Q: What does SevenNet-l3i5 (machine-learned potential) give for monoclinic LuTaO$_4$ in P2/c?
A: The volume is 12.6 Å³ per atom.
Measurements on it find a volume of 11.92 Å³/atom (diffraction).

Q: What does MACE-MPA-0 (machine-learned potential) give for monoclinic In$_3$GaP$_2$As$_2$ in Cm ([010] axis strained uniaxially by +0.5%)?
A: The volume is 26.7 Å³ per atom.

Task: estimate the GGA-PBE result for tetragonal RuNi$_6$Al in P4/mmm.
Answer: density 8.605 g/cm³, mean distance to the nearest neighbour 2.532 Å, lattice constant a 5.066 Å, lattice constant c 3.611 Å and mean distance from the Ru site to its 12 nearest neighbours 2.539 Å

Task: estimate the r²SCAN result for trigonal ordered AlAs$_{0.5}$Sb$_{0.5}$ in P3m1 (-3% biaxial strain in (0001), no Poisson relaxation).
Answer: lowest optical phonon at the zone centre (negative if imaginary) 35.48 cm⁻¹

Q: What does MACE-MPA-0 (machine-learned potential) give for cubic MgNi$_2$O$_4$ in Fd-3m?
A: The lowest optical phonon at the zone centre (negative if imaginary) is -113.9 cm⁻¹.

Task: estimate the mBJ result for trigonal YInAlN$_3$ in P3m1.
Answer: calculated band gap 2.49 eV

Task: estimate the SevenNet-l3i5 (machine-learned potential) result for TlBiTeSe in P4/mmm.
Answer: formation energy -0.22 eV per atom

Q: What does r²SCAN give for orthorhombic Hf$_2$NbTi$_5$Si$_8$ in Pmm2 ((010) biaxial strain, ε = +1.2%)?
A: The lattice constant a is 3.676 Å, the lattice constant b is 7.375 Å, the lattice constant c is 9.311 Å, the density is 6.012 g/cm³, the mean distance to the nearest neighbour is 2.595 Å and the shortest distance from Nb to its first shell of neighbours is 2.652 Å.

Q: What does PET-OMat-S (machine-learned potential) give for rhombohedral Ca$_2$Hg$_3$Ge in R-3m ([11-20] axis strained uniaxially by +1%)?
A: The volume is 25.3 Å³ per atom.

Q: What does GGA-PBE give for wurtzite MgSe in P6$_3$mc?
A: The calculated band gap is 2.67 eV.
When MgSe (zinc blende, F-43m) is measured, the band gap is 4.05 eV (300 K).

Q: What does PBE+D3(BJ) give for Ga4TeSeS2 in R3m, no. 160?
A: The electron effective mass is 0.14 electron masses.

Q: What does GGA-PBEsol give for trigonal CuZnO$_2$ in P3m1?
A: The transverse speed of sound in a polycrystal is 2.120 km/s and the elastic Debye temperature is 317.7 K.

Task: estimate the PET-OMat-S+D3(BJ) (machine-learned potential) result for Ag3BiSe3 in R3c.
Answer: lowest optical phonon at the zone centre (negative if imaginary) 16.79 cm⁻¹

Q: What does PET-OMat-S (machine-learned potential) give for hexagonal Ni$_6$GaSi$_2$ in P-62m?
A: The volume is 11.3 Å³ per atom.

Task: estimate the PBEsol+D3 result for cubic AgI in F-43m.
Answer: calculated band gap 1.20 eV
Measurements on it find a band gap of 2.8 eV (zincblende).

Q: What does HSE06@PBE give for monoclinic HfSi$_5$N$_8$ in Pm?
A: The calculated band gap is 4.35 eV.

Q: What does SCAN give for rhombohedral ordered Ga$_{0.5}$Al$_{1.5}$O$_3$ in R32 (ordered R32 structure with 50% unlike-atom pairs) (remark: doubtful: it includes the strain energy of another functional's geometry)?
A: The energy relative to the R3 order is 7.715 meV/atom.

Q: What does PBE+D3(BJ) give for monoclinic Li$_2$P$_3$ in C2/m (at p = 3 GPa)?
A: The calculated smallest direct gap is 0.827 eV.

Task: estimate the LDA result for FeNiS4 in P2/m (-1% uniaxial strain along [100]).
Answer: calculated band gap 0.00 eV

Task: estimate the GGA-PBEsol result for hexagonal Co$_6$TiSiGe$_5$ in P6mm ([0001] axis strained uniaxially by +0.75%).
Answer: mean transverse strain -0.216 %

Q: What does MACE-MPA-0 (machine-learned potential) give for a 2D sheet of WS$_2$ (keeping the WSe$_2$ lattice)?
A: The lowest optical phonon at the zone centre (negative if imaginary) is 239.7 cm⁻¹.

Task: estimate the PBE+D4 result for orthorhombic BaBiO$_2$I in Cmcm (remark: without LO-TO splitting).
Answer: highest zone-center phonon 505 cm⁻¹

Task: estimate the GGA-PBEsol result for monoclinic ordered Mg$_{0.5}$Zn$_{0.5}$O in Cm ((001) biaxial strain, ε = -1.5%).
Answer: volume 11.7 Å³ per atom

Task: estimate the GGA-PBEsol result for PbSbAsO6 in P-31c.
Answer: lattice constant a 5.139 Å, lattice constant c 10.81 Å, density 6.716 g/cm³, mean distance to the nearest neighbour 1.957 Å, shortest distance from Sb to its first shell of neighbours 2.003 Å and longest distance from Sb to its first shell of neighbours 2.003 Å

Q: What does PBE+D3(BJ) give for CuSn3O4 in Pmm2 (on the lattice of CdSn3O4)?
A: The calculated band gap is 0.00 eV.

Task: estimate the MACE-MPA-0 (machine-learned potential) result for tetragonal Li$_2$ZnSnS$_4$ in I-42m.
Answer: elastic Debye temperature 302.9 K

Task: estimate the AM05 result for monoclinic Cs$_2$SnGeCl$_6$ in Pm.
Answer: formation energy -1.58 eV per atom

Q: What does SevenNet-l3i5 (machine-learned potential) give for monoclinic Co$_3$Ga$_2$Sn$_2$ in Cm?
A: The lowest optical phonon at the zone centre (negative if imaginary) is 79.46 cm⁻¹.

Q: What does Stillinger-Weber (force field) give for monoclinic Cd$_4$SSe$_2$Te in Pm ([010] axis strained uniaxially by +1.5%)?
A: The volume is 28.6 Å³ per atom.

Q: What does GGA-PBE give for elpasolite Cs2LiLaCl6 in Fm-3m (at 4 GPa)?
A: The lattice constant a is 10.33 Å, the density is 3.767 g/cm³, the mean distance to the nearest neighbour is 2.715 Å, the shortest distance from La to its first shell of neighbours is 2.716 Å, the longest distance from La to its first shell of neighbours is 2.716 Å and the change in volume is -13.74 %.
In experiments on Cs2LiLaCl6 (elpasolite (cubic K2NaAlF6 type), Fm-3m) at ambient pressure, a = 10.724 Å (powder X-ray diffraction). In experiments on Cs2LiLaCl6 (elpasolite, Fm-3m), the density is 3.3 g/cm³ (single crystal, Ce-doped).

Q: What does GGA-PBEsol give for C15 YIr$_2$ in Fd-3m ((001) biaxial strain, ε = -0.5%)?
A: The lowest optical phonon at the zone centre (negative if imaginary) is 54.63 cm⁻¹.

Task: estimate the GGA-PBE result for wurtzite GaN in P63mc (+1% uniaxial strain along [1-100]) (remark: without LO-TO splitting).
Answer: highest zone-center phonon 651 cm⁻¹
Experimentally, unstrained GaN (P63mc) has a highest zone-centre phonon of 692 cm⁻¹ (300 K, inelastic x-ray scattering).